Simulation summary

## L10 PtFe (P4/mmm)
PBEsol results
cell volume per atom: 13 A^3/atom
observed: volume 13.80 Å³/atom (diffraction)

## Zn2La3 (I4/mmm)
r²SCAN+rVV10 results
cell volume per atom: 28 A^3/atom

## AgBaSeF (P4/nmm)
PBEsol results
cell volume per atom: 21 A^3/atom

## TiHf3K4S8 (R-3m)
PBEsol results
cell volume per atom: 21 A^3/atom